Computed values

Task: estimate the PBE result for MgGeZn4O6 (P3m1).
Answer: volume 13 Å³/atom

Task: estimate the CHGNet 0.3.0 (machine-learned potential) result for K2HgO2 (I4/mmm) (-1% isotropic strain within the (110) plane).
Answer: volume 23 Å³/atom
In experiments on unstrained K2HgO2 (I4/mmm), the volume is 21.42 Å³/atom (diffraction).

Q: What does SevenNet-l3i5 (machine-learned potential) give for ordered W0.5Mo0.5SiC2 (P3m1) (ordered, space group P3m1, 40% unlike pairs)?
A: The volume is 12 Å³/atom.

Q: What does MACE-MPA-0 (machine-learned potential) give for ZnSO4 (F-43m)?
A: The volume is 21 Å³/atom.
Experimentally, ZnSO4 (Pnma) has a volume of 11.55 Å³/atom (diffraction).

Task: estimate the r²SCAN result for MoAg (Cmmm).
Answer: volume 16 Å³/atom

Q: What does SevenNet-l3i5+D3(BJ) (machine-learned potential) give for ordered In0.25Ga0.75Se0.75S0.25 (P3m1) (-1.6% isotropic strain within the (0001) plane)?
A: The volume is 25 Å³/atom.

Q: What does PBEsol give for murashkoite (iron monophosphide) (remark: not the ground state)?
A: The volume is 11 Å³/atom.
Measurements on it find a volume of 11.80 Å³/atom (diffraction).

Q: What does PBE give for InGaP2 (P3m1)?
A: The volume is 24 Å³/atom.

Task: estimate the PBEsol result for ZrHf3Si4 (Pc).
Answer: volume 17 Å³/atom

Task: estimate the r²SCAN result for HfZrWC (P-6m2) (-1% uniaxial strain parallel to [0001]).
Answer: volume 16 Å³/atom

Q: What does PBE+U give for SrTlV2F11 (I4/m)?
A: The volume is 15 Å³/atom.

Q: What does vdW-DF give for ZnZrCSe (P3m1)?
A: The volume is 21 Å³/atom.

Task: estimate the PBEsol result for Li2PtSb (F-43m).
Answer: volume 15 Å³/atom

Q: What does PBE give for HfNb3WC5 (R3m)?
A: The volume is 11 Å³/atom.

Task: estimate the rigid-ion Morse (force field) result for SnO2 (P42/nmc) (at 2 GPa).
Answer: volume 12 Å³/atom
In experiments on SnO2 (P42/mnm) at ambient pressure, the volume is 11.92 Å³/atom (diffraction).

Q: What does r²SCAN give for CsW3Cl9 (P-3) (+0.8% isotropic strain within the (0001) plane)?
A: The volume is 27 Å³/atom.

Q: What does GFN1-xTB (tight binding) give for Mo3CrS4Se4 (P3m1) (+0.8% uniaxial strain along [11-20]) (remark: doubtful: it relaxed to a cell whose proportions differ from the given one's by over 8%)?
A: The volume is 18 Å³/atom.

Q: What does MACE-MPA-0 (machine-learned potential) give for MgCdZnO3 (Imm2)?
A: The volume is 14 Å³/atom.

Task: estimate the SevenNet-l3i5 (machine-learned potential) result for Cu5As (R32).
Answer: volume 13 Å³/atom

Q: What does PBEsol give for H2PbO2 (Cm)?
A: The volume is 12 Å³/atom.

Q: What does rSCAN give for InGa2AlP4 (Pm) (+2% uniaxial strain along [001])?
A: The volume is 22 Å³/atom.

Q: What does MACE-MPA-0 (machine-learned potential) give for bismuth oxyselenide (Bi2O2Se) (I4/mmm) (at 3 GPa)?
A: The volume is 18 Å³/atom.
As measured, Bi2O2Se (I4/mmm) at ambient pressure has a volume of 18.49 Å³/atom (diffraction).

Task: estimate the PBEsol result for In2Al2BAs5 (Cm).
Answer: volume 23 Å³/atom

Task: estimate the rigid-ion Morse (force field) result for MgNiO2 (R-3m).
Answer: volume 9 Å³/atom